Simulation summary

Calculations on Mg₂ZnCl₆ (space group #12) with HSE06@PBE yield a calculated minimum direct energy gap of 6.182 eV. With PET-OMat-S (machine-learned potential), we obtain for Sc₅InN₆ (space group #12) a B_0 of 185 GPa. With SCAN, we obtain for Mg₄SiGe (space group #166) (biaxial ε_∥ = +1.6% in (0001) ∥ {111}_cubic) a calculated largest spacing between adjacent energy levels near the Fermi level of 0.318 eV and a calculated highest occupied to lowest unoccupied eigenvalue gap of 0.318 eV. Calculations on an InAlAsSb(112̄0) slab (space group #156) (6.5 Å thick layer) with HSEsol yield an IP of 5.5 eV. With PBEsol, we obtain for Ga substituting for Zn in ScZnInO4 (space group R3m) (1 in 4) (remark: doubtful) a total magnetization of the cell of 0.123 Bohr magnetons and a highest spin magnetic moment among all atomic sites of 0.024 Bohr magnetons. With HSE06, we obtain for a Ge₅Si(100) slab (space group #44) (H-terminated 4.0 Å slab) an IP of 5.4 eV. Calculations on Ag₅CuSn₂ (space group #25) with PET-OMat-S (machine-learned potential) yield a B_0 of 74 GPa. With r2SCAN+D3(BJ), we obtain for a neutral P vacancy defect (VP) in Ga₃AlPAs₃ (space group #160) (relative to the pure elements, supercell of 32 atoms) (remark: doubtful: it includes the strain energy of another functional's geometry) a defect formation enthalpy ΔH_f of 3.6 eV. Calculations on Ta₃HfTi₄Si₈ (space group #25) with rVV10 (remark: doubtful: it includes the strain energy of another functional's geometry) yield a mixing energy relative to Ta₃Ti₅Si₈ and Ta₃Hf₅Si₈ in the Pmm2 structure of 3.354 meV atom⁻¹. With EAM (force field), we obtain for a TaW(100) slab (space group #65) (11.2 Å thick layer) a specific surface energy of 2.6 J/m^2. With PBE0@PBE, we obtain for neutral H at an interstitial site (Hᵢ) in AlBN₂ (space group #156) (36-atom supercell at -1% (0001) epitaxial strain) (remark: doubtful) a calculated largest spacing between adjacent energy levels near the Fermi level of 2.409 eV. With PBE, we obtain for AgLiTaNbO₆ (space group #146) a cell volume per atom of 12 Å³/atom. With MACE-MPA-0 (machine-learned potential), we obtain for BaSrTi₂O₆ (space group #123) a formation energy from the elements of -3.3 eV/atom. With HSE06@PBE, we obtain for a hexagonal CdS(112̄0) slab (4.2 Å thick layer) a calculated minimum direct energy gap of 3.231 eV. In the lab, bulk CdS (greenockite, P63mc) shows a band gap of 2.4 eV. Calculations on a FeSi-type RuSi(001) slab (space group #198) (16.6 Å thick layer) with r2SCAN+D3(BJ)-ATM yield a calculated electronic band gap of 0.0 eV. In experiments on bulk RuSi (P213), the band gap is 0.26 eV (electrical transport). Calculations on a NaCdSb(010) slab (space group #62) (4.7 Å thick layer) with PBEsol yield an IP of 3.8 eV. With SCAN, we obtain for the (11-20) surface of w-BN (space group P63mc) (7.7 Å film) an EA of 2.4 eV. In the lab, BN (cubic, F-43m) shows an electron affinity of -0.3 eV. Calculations on the (11-20) surface of In3PSb2 (space group P3m1) (9.1 Å film) with PBE+D3 yield a calculated minimum direct energy gap of 0.793 eV. With r2SCAN+D3(BJ), we obtain for a sheet of orthorhombic SiP (space group Cmc21) (2 layers) a calculated minimum direct energy gap of 1.819 eV. When bulk SiP (Cmc21) is measured, the band gap is 1.71 eV. Calculations on a LiCuS(112̄0) slab (space group #194) (7.8 Å thick layer) with revPBE+D3(BJ) (remark: doubtful: it includes the strain energy of another functional's geometry) yield a specific surface energy of 1.0 J/m^2. Calculations on a CoNiCu(010) slab (space group #44) (5.3 Å thick layer) with PBE (remark: doubtful: it includes the strain energy of another functional's geometry) yield a specific surface energy of 2.5 J/m^2. With RPBE, we obtain for a Mn₂Fe₃(001) slab (space group #69) (9.9 Å thick layer) an electron work function of 4.5 eV. Calculations on a WGeSi(110) slab (space group #107) (4.6 Å thick layer) with PBEsol yield an electron work function of 4.6 eV. Calculations on a Nb₂VSi₆(001) slab (space group #21) (13.0 Å thick layer) with r2SCAN yield an electron work function of 3.8 eV.